PbCaTiSnO6 (F-43m) by PBE -> calculated band-gap energy 2.90 eV
orthorhombic lead tin titanium oxide Pb2SnTiO6 (#38), +1% equibiaxial strain in (001) by WC -> calculated band-gap energy 2.02 eV
orthorhombic titanium nickel silicide TiNiSi2 (#31), -0.8% equibiaxial strain in (001) by PBEsol -> longest Ni–neighbour distance in the first coordination sphere 2.553 Å, strain along the (001) plane normal 0.553 %
tetragonal iridium oxide (#136), -1.5% equibiaxial strain in (001) by MACE-MPA-0 (machine-learned potential) -> mean atomic volume 10.9 Å³ per atom [experimental value: unstrained IrO2 (P42/mnm): volume 10.68 Å³/atom (diffraction)]
t-selenium by PBE+D3(BJ) -> density ρ 5.375 g/cm³, mean nearest-neighbour distance 2.442 Å, cell length a 4.059 Å, cell parameter along the c axis 5.130 Å, minimum Se–neighbor distance d_min 2.442 Å [experimental value: density 4.8 g/cm³ (grey, 298 K), a = 4.35, c = 4.96 Å (hexagonal (gray, γ), 291 K)]
NiAs-type MgTe (P63/mmc), at 3 GPa by r²SCAN+SOC -> mean atomic volume 25.0 Å³ per atom [experimental value: MgTe (P63mc) at ambient pressure: volume 33.00 Å³/atom (diffraction)]
tetragonal Cl2MgNa4Te2 (#139), uniaxial [110] strain of -1.5% by PBE -> lowest zone-center optical phonon frequency (negative if imaginary) -38.34 cm-1
hexagonal indium scandium aluminum oxide In2ScAlO6 (#187) by PBE -> enthalpy of formation -2.32 eV per atom